First-principles data

rubidium rhodium oxide Rb₃RhO₂ in P4₁2₁2 by HSE06 → calculated Eg 3.05 eV
Zn9Be2Mn2As2Te10 in P42/nmc by r2SCAN+rVV10 → calculated Eg 0.86 eV
Bi₂Sb₂TeSe₅(100) in P2₁/m by r2SCAN+rVV10 → E_surf 0.22 J m⁻²
copper mercury aluminum sulfide CuHg₂AlS₄ in I-4 by the RPA on a reaction (on r2SCAN's orbitals) → reaction energy ΔE for decomposition releasing solid S in the random-phase approximation 0.36 eV per S atom
copper indium oxide Cu₂In₂O₅ in P2₁2₁2, start: HSE06 by spin-polarised G0W0@HSE06 → energy of the lowest unoccupied d state relative to the CBM (G0W0 on HSE06) 1.36 eV
gadolinium zinc oxide GdZn₃O₄ in P2₁/m by r2SCAN (remark: the magnetic order is undecided) → maximum local magnetic moment 6.82 Bohr magnetons, μ0M 0.00 T, magnitude of the spin polarisation P at the Fermi energy 0.00 %, FM stabilisation energy against the most favourable competing order -5 meV per magnetic atom
nickel scandium niobium oxide Ni₂ScNbO₆ in P-1 by r2SCAN+U → ρ 5.37 g/cm³, decomposition energy (negative if stable) 37 meV per atom
bismuth iridium vanadium telluride Bi₂IrVTe₆ in Pmn2₁ by r2SCAN+rVV10 (remark: the magnetic order is undecided) → maximum local magnetic moment 2.03 Bohr magnetons, μ0M 0.08 T, magnitude of the spin polarisation P at the Fermi energy 56 %, FM stabilisation energy against the most favourable competing order 3 meV per magnetic atom
Rh2Si2Se in Pbcn by r2SCAN+rVV10 → cell volume per atom 16.3 Å3/atom
zinc tungsten oxide Zn₂WO₅ in C2 by r2SCAN → ρ 7.25 g/cm³, decomposition energy (negative if stable) 37 meV per atom, atomization energy per atom 5.12 eV/atom
iron technetium oxide Fe₂TcO₅ in P-3c1 by HSE06 → formation energy from the elements -1.66 eV/atom
chromium sulfide CrS in P6₃/mmc by r2SCAN → bulk modulus B0 88 GPa
intermetallic CoRu₃ in P-6m2 by PBEsol+DMFT at 600 K with a fixed double counting, paramagnetic → DMFT bandgap Eg in the PM phase 0.0 eV, mass renormalisation factor within DMFT 1.58, linear specific-heat coefficient γ (DMFT, per f.u.) 18.4 mJ/(mol K²), largest instantaneous local magnetic moment along one axis from DMFT 1.62 Bohr magnetons, maximum persistent local moment μ_loc (one Cartesian component, paramagnetic DMFT) 0.59 Bohr magnetons
Be₂SiO₄ in I-4 by r2SCAN → cell volume per atom 8.5 Å3/atom [expt.: Be2SiO4 (R-3): volume 8.85 Å³/atom (diffraction)]
Ag₅B₂F₁₂ in P-1 by r2SCAN → cell volume per atom 13.1 Å3/atom
samarium chromium nickel silicide Sm₂CrNiSi₄ in Pmmn, (010) surface by r2SCAN → E_surf 1.47 J m⁻²
aluminum iridium oxide Al₂IrO₅ in C2/m by r2SCAN → cell volume per atom 11.2 Å3/atom
rhodium titanium sulfide RhTiS₃ in P-1, treated as non-magnetic by r2SCAN+rVV10 → formation energy from the elements -1.11 eV/atom
indium tantalum nitride InTa₂N₂ in P3m1 by r2SCAN → ρ 12.37 g/cm³, decomposition energy (negative if stable) 371 meV per atom, atomization energy per atom 6.29 eV/atom, density of states at the Fermi energy 0.44 per eV per atom
NiTeO4 in P21/c by r2SCAN+U → bulk modulus B0 164 GPa
lanthanum niobium fluoride LaNbF₇ in P-1 by r2SCAN+rVV10 → ρ 5.33 g/cm³, decomposition energy (negative if stable) 19 meV per atom, atomization energy per atom 5.74 eV/atom
intermetallic Ta₃Ru₄ in R-3 by r2SCAN → total magnetic moment per atom 0.00 μB per atom
nickel germanide NiGe₃ in P2₁ by r2SCAN → ρ 6.38 g/cm³, decomposition energy (negative if stable) 60 meV per atom, atomization energy per atom 4.14 eV/atom, density of states at the Fermi energy 0.21 per eV per atom
ScTa3Fe7Ni in P3m1 by r2SCAN → calculated Eg 0.00 eV
zinc gallium sulfide ZnGa₂S₄ in P-42m by the RPA on two polymorphs → random-phase approximation (RPA) correction to the energy with respect to the initial structure 0.0 meV per atom, energy above the starting polymorph (RPA) 0.0 meV per atom
indium niobium tungsten nitride InNbWN₄ in P4₁22 by r2SCAN → total magnetic moment per atom 0.00 μB per atom
silver gallium sulfide AgGaS₂ in I4/mcm by r2SCAN → total magnetic moment per atom 0.00 μB per atom
indium niobium oxide In₂NbO₃ in P2 by r2SCAN → formation energy from the elements -1.93 eV/atom
ZnRb₂Sb₂Te₅ in Pnma by HSEsol → cell volume per atom 35.4 Å3/atom
SiO₂ in P2 by HSE06 → calculated Eg 7.62 eV [expt.: SiO2 (quartz, P3121): band gap 9.0 eV (approximate)]
ruthenium tantalum sulfide RuTa₃S₈ in Imm2 by optB86b-vdW → ρ 6.70 g/cm³, decomposition energy (negative if stable) 34 meV per atom, density of states at the Fermi energy 0.46 per eV per atom
yttrium niobium oxide YNbO₃ in Pma2 by r2SCAN → cell volume per atom 12.7 Å3/atom